DFT results

Crystal	Symmetry	Case	Functional	Remark	Result	experimental value
α-AlHO₂	-	-	r2SCAN+rVV10, averaged at 300 K	-	avg. m_h* 2.82 m0	-
orthorhombic NTi₃Zn	Cmcm, no. 63	boron interstitial (Bᵢ)	r2SCAN meta-GGA	-	binding energy of a single interstitial B atom -0.67 eV; ΔV_rel(B_i) 8.6 Å3; B-induced change in net cell magnetic moment (one atom added) 0.00 Bohr magnetons	-
skippenite (Bi₂Se₂Te)	R3̄m, no. 166	-	r2SCAN+rVV10	-	volume per atom 30.9 A^3/atom	volume = 29.43 Å³/atom (diffraction)
cubic Mg₇O₃₂PbSc₁₆	P4̄3m, no. 215	(100) slab	r2SCAN meta-GGA	may be polar	E_surf 1.74 J/m^2	-
orthorhombic Cu₂SnTe₃	Imm2, no. 44	-	r2SCAN+rVV10	-	elongation of the Wulff shape 1.02; ECS flatness 1.01; Wulff area ratio A_{hkl}/A_total for the dominant form 33 %; ⟨γ⟩_Wulff 0.45 J/m^2; formation energy of a 5 nm nanoparticle -0.049 eV per atom; ECS sphericity 0.94	-
perovskite O₃ScY	-	-	r2SCAN meta-GGA	-	elastic shear modulus 90 GPa; tensile modulus 230 GPa	-
tetragonal Co₄SmSn₆	I4̄2m, no. 121	-	r2SCAN+rVV10	4f moments left out	net magnetization 0.17 μB/atom	-
PbCl2-type Cl₂Sn	-	-	HSE06 hybrid DFT	-	computed direct band gap 4.17 eV; computed band gap in the presence of spin-orbit coupling 3.86 eV	band gap = 3.9 eV (300 K, diffuse reflectance)
CaAg2Te2	Pnma	-	r2SCAN+rVV10	-	net magnetization 0.00 μB/atom	-
orthorhombic Si₂ThW	Pnma, no. 62	(011) slab	r2SCAN+rVV10	-	electron work function 3.24 eV	-
orthorhombic H₂LiNSr₂	Pnma, no. 62	-	DD-r2SCANH with spin-orbit coupling	-	smallest vertical gap relative to the band gap E_g, both from DD-r2SCANH 0.10 eV	-
orthorhombic LaGaO3	Pnma	interstitial O	the study of a defect (r2SCAN, against HSE06's band edges)	-	defect formation energy E_f (E_F at midgap, most favorable chemical potentials) 3.09 eV; interstitial E_f at E_F = E_g/2 (elemental chemical potential) 1.99 eV	-